According to r²SCAN, Ta₂NbGaN [Cmc2₁, no. 36] has a cell volume per atom of 14.3 Å^3/atom.
At the PET-OMat-S (machine-learned potential) level, Pd₂Au₃Sn₂ [C2/m, no. 12] shows a cell volume per atom of 18.7 Å^3/atom.
At the r²SCAN level, In₂ZnN [Cmcm, no. 63] shows a cell volume per atom of 16.9 Å^3/atom.
According to HSE12, Yb₃AgHg₂Ge₃ [Amm2, no. 38] has a cell volume per atom of 22.6 Å^3/atom.
At the rev-vdW-DF2 level, Ge₅S₂Se₂Te [Cm, no. 8] shows a cell volume per atom of 23.9 Å^3/atom.
At the PET-MAD-S 1.6 (machine-learned potential) level, NbRhAu [I4mm, no. 107] shows a cell volume per atom of 16.4 Å^3/atom.
At the PBEsol level, LaRhGa₄Ge₂ [P4/mmm, no. 123] shows a cell volume per atom of 18.6 Å^3/atom.
At the r²SCAN level, ZnVO₃ [Cmcm, no. 63] shows a cell volume per atom of 14.0 Å^3/atom.
According to r²SCAN, InNiO3 [Pnma] has a cell volume per atom of 10.1 Å^3/atom.
At the rev-vdW-DF2 level, BaPdGeSi₂ [I4mm, no. 107] shows a cell volume per atom of 21.1 Å^3/atom.
At the PBEsol level, Ga₅PAs₃Sb [Imm2, no. 44] shows a cell volume per atom of 23.2 Å^3/atom.
At the EAM (force field) level, Ta₃Ti₃WCo₅ [Imm2, no. 44] shows a cell volume per atom of 14.7 Å^3/atom.
According to PBEsol, SnGe2SiSe4S4 [P2] has a cell volume per atom of 25.8 Å^3/atom.
According to r2SCAN+D3(BJ)-ATM, CuC₄N₂H₄Cl₂ [C2/m, no. 12] has a cell volume per atom of 11.4 Å^3/atom. Measurements on CuC4N2H4Cl2 (C2/m) find a volume of 11.66 Å³/atom (293 K, diffraction).
According to PET-OMat-S (machine-learned potential), VNi₅ [Cmmm, no. 65] has a cell volume per atom of 11.0 Å^3/atom.
According to Stillinger-Weber (force field), Cd₂Hg₂S₂SeTe [Amm2, no. 38] has a cell volume per atom of 27.7 Å^3/atom.